[DFT-r2SCAN] CuNb₂CS₂ (P3m1), W_{Nb} (3-fold site), 1 out of 8: lattice constant a = 3.360 Å, lattice constant c = 8.971 Å, mean distance from the doped site to its 3 nearest neighbours = 2.152 Å, change in volume per atom = -0.478 %
[DFT-r2SCAN] SnPd₇Sb₂ (Fmmm), Ge_{Sb}, 1 out of 6: lattice constant a = 5.686 Å, lattice constant b = 5.686 Å, lattice constant c = 21.84 Å, mean distance from the doped site to its 8 nearest neighbours = 2.545 Å, change in volume per atom = -1.578 %
[DFT-r2SCAN] Ge2Si5C (Cm): lattice constant a = 9.259 Å, lattice constant b = 3.671 Å, lattice constant c = 8.895 Å
[DFT-r2SCAN] HgCuAgGeTe₄ (I-4): lattice constant a = 6.333 Å, lattice constant c = 12.14 Å
[DFT-r2SCAN] Ge₃Ga₂Si₃₁ (Fmm2), dopant pair: middle: lattice constant a = 9.524 Å, lattice constant b = 11.69 Å, lattice constant c = 27.91 Å, shortest distance between the two Ga atoms = 3.224 Å
[DFT-r2SCAN] Ga₂NiIr₄Mg (P4/mmm): lattice constant a = 4.253 Å, lattice constant c = 6.026 Å
[r2SCAN+rVV10] W₂NbS₄Te₂ (Cm): lattice constant a = 16.18 Å, lattice constant b = 3.360 Å, lattice constant c = 7.528 Å, density = 7.416 g/cm³, mean distance to the nearest neighbour = 2.486 Å, β of the conventional cell = 112.5 °
[DFT-r2SCAN] BiYO₂I₂, nanosheet: lattice constant a = 3.970 Å, height between the outermost atoms = 6.084 Å
[DFT-r2SCAN] Ta₃NaK₂O₉ (P-3m1), Hf_{Ta} (site 1 of 2), 1 out of 6: lattice constant a = 5.661 Å, lattice constant c = 6.939 Å, mean distance from the doped site to its 6 nearest neighbours = 2.067 Å, change in volume per atom = 2.203 %
[DFT-r2SCAN] KNaC2 (#62), Rb dopant on a K site, 1 out of 8: lattice constant a = 7.408 Å, lattice constant b = 5.484 Å, lattice constant c = 7.612 Å, mean distance from the doped site to its 12 nearest neighbours = 3.281 Å, change in volume per atom = 1.107 %
[DFT-r2SCAN] Cs2HgF6 (Fm-3m): lattice constant a = 9.098 Å, density = 5.119 g/cm³, mean distance to the nearest neighbour = 2.333 Å, shortest distance between two atoms = 2.078 Å
[DFT-r2SCAN] RuIr3 (P4/mmm): lattice constant a = 2.707 Å, lattice constant c = 7.658 Å
[DFT-r2SCAN] Zr3Rh2PdAl3 (P31m), Co substituting for Rh, 1 in 6: lattice constant a = 7.197 Å, lattice constant c = 3.441 Å, mean distance from the doped site to its 9 nearest neighbours = 2.707 Å, change in volume per atom = -0.938 %
[DFT-PBEsol] Zn₂CdSe₃ (P3m1), In_{Cd}, 1 out of 4: lattice constant a = 4.084 Å, lattice constant c = 10.23 Å, mean distance from the doped site to its 4 nearest neighbours = 2.660 Å, change in volume per atom = 1.535 %
[DFT-r2SCAN] CoPtO₂ delafossite, W_{Pt}, 1 out of 7: lattice constant a = 2.822 Å, lattice constant c = 17.90 Å, mean distance from the doped site to its 2 nearest neighbours = 1.968 Å, change in volume per atom = 0.592 %
[DFT-r2SCAN] AlIrSc₂ (P4/mmm): lattice constant a = 3.321 Å, lattice constant c = 6.503 Å
[DFT-r2SCAN] iridium oxide (Pa-3), H_{O}, x_H = 6.25%: lattice constant a = 4.869 Å, mean distance from the doped site to its 3 nearest neighbours = 1.946 Å, change in volume per atom = -0.697 %
[DFT-PBEsol] B2 FeCo (Pm-3m), Au_{Fe}, 1 out of 16: lattice constant a = 2.818 Å, mean distance from the doped site to its 8 nearest neighbours = 2.547 Å, change in volume per atom = 1.720 %
[DFT-r2SCAN] LaIn6 (P4/nbm): lattice constant a = 6.681 Å, lattice constant c = 8.582 Å, density = 7.177 g/cm³, mean distance to the nearest neighbour = 2.944 Å, shortest distance between two atoms = 2.764 Å
[DFT-r2SCAN] Rh₂MnTeO₈ (P2/m): lattice constant a = 4.478 Å, lattice constant b = 6.131 Å, lattice constant c = 4.586 Å
[DFT-r2SCAN] Zn₂MgO₃ (P-3m1), Ag_{Zn} (site 2 of 2), 1 out of 16: lattice constant a = 3.014 Å, lattice constant c = 14.80 Å, mean distance from the doped site to its 6 nearest neighbours = 2.263 Å, change in volume per atom = 1.261 %
[DFT-r2SCAN] pyrite-type lead dioxide, Ge_{Pb}, 1 out of 16: lattice constant a = 5.322 Å, mean distance from the doped site to its 6 nearest neighbours = 1.942 Å, change in volume per atom = -2.469 %
[DFT-r2SCAN] geikielite (magnesium titanate) (R-3), Cu_{Ti}, x_Cu = 7.14%: lattice constant a = 5.049 Å, lattice constant c = 13.87 Å, mean distance from the doped site to its 6 nearest neighbours = 1.961 Å, change in volume per atom = -0.271 %
[DFT-r2SCAN] theta-Al2O3 (C2/m): lattice constant a = 11.80 Å, lattice constant b = 2.908 Å, lattice constant c = 5.619 Å [experimental value: a = 11.795, b = 2.91, c = 5.621 Å (powder, diffraction structure refinement, on the paper's own axes)]